Computed values

When Ni8Sn (I4/mmm, No. 139) (-1.5% biaxial strain in the (001) plane) is calculated with PBEsol, the mean density of states in a window of roughly ±0.2 eV centred on E_F is 1.439 states/eV per atom, the spin polarisation in the vicinity of the Fermi level is -50.83 %, the largest single-site spin moment (m_max) is 0.353 μ_B, the strain energy is 3.993 meV atom⁻¹ and the mean in-plane stress (negative in compression) is -4.071 GPa.
When SiGeC2 (P-4m2) is calculated with SCAN+rVV10, the alloy formation enthalpy from the F-43m parent compounds SiC and GeC is 6.426 meV atom⁻¹.
When ScS (P63/mmc) is calculated with r²SCAN (remark: without LO-TO splitting), the highest phonon wavenumber at q = 0 (without LO–TO splitting) is 313 cm^-1.
We ran HSE06+D3(BJ) on tetradymite-type Bi2Te2Se (R-3m) (+3% uniaxial strain along [1-100]) and found that its calculated direct band gap is 0.226 eV, its strain energy is 5.181 meV atom⁻¹ and its uniaxial tensile stress (negative in compression) is 1.836 GPa. In experiments on unstrained Bi2Te2Se (kawazulite, rhombohedral tetradymite-type, R-3m), the band gap is 0.3 eV (single crystal, 295 K, infrared reflectance with Kramers-Kronig analysis).
We ran PET-OMat-S (machine-learned potential) on EuScZn4 (Pmmm) and found that its bulk modulus K is 52 GPa.
We ran r²SCAN+SOC on CaSbSc (P4/nmm, No. 129) and found that its mean density of states in a window of roughly ±0.2 eV centred on E_F is 0.838 states/eV per atom.
We ran HSE06 on GeSiSn2 (P-6m2, No. 187) and found that its E_f is 0.09 eV atom⁻¹.
When Au3Cl4Cu (I-42m, No. 121) is calculated with PBEsol, the E_f is 0.04 eV atom⁻¹.
We ran HSE06 on Mg5NiO6 (C2/m, No. 12) and found that its calculated band gap is 5.26 eV.
When GeO8Sc4 (C2/m, No. 12) is calculated with r²SCAN (remark: doubtful), the hole effective mass m_h* harmonically averaged over directions is 6.696 m_e.
When Cu2Ga2Se3Te (C2, No. 5) is calculated with PBEsol, the G_VRH is 29.45 GPa, the E_Hill is 76.99 GPa, the ν (Hill average) is 0.307, the isotropic aggregate V_P is 4.284 km/s, the aggregate shear-wave velocity V_S is 2.260 km/s and the elastic-constant Debye temperature T_D is 265.6 K.
We ran HSE06+D3 on O4Sn3Zn (Amm2, No. 38) (-1% biaxial strain in the (001) plane) and found that its lowest zone-center optical phonon frequency (negative if imaginary) is 77.24 cm^-1.
When BiGaGe3Te6 (R3m, No. 160) is calculated with rev-vdW-DF2 (remark: doubtful: it includes the strain energy of another functional's geometry), the E_f is -0.14 eV atom⁻¹.
When MoS3SeTi (P3m1, No. 156) (+0.75% uniaxial strain along [11-20]) is calculated with PBEsol+DMFT, the maximum PM-phase persistent d-shell moment is 0.063 μ_B, the maximum instantaneous local moment of a d shell is 1.752 μ_B and the quasiparticle mass enhancement is 1.093.
When HfTiW6 (Cmmm, No. 65) is calculated with SOGGA, the V/N is 16.0 Å³/atom.
When Pt3S5Te (Cm, No. 8) (+3% uniaxial strain along [010]) is calculated with vdW-DF-C09, the calculated band gap is 0.00 eV.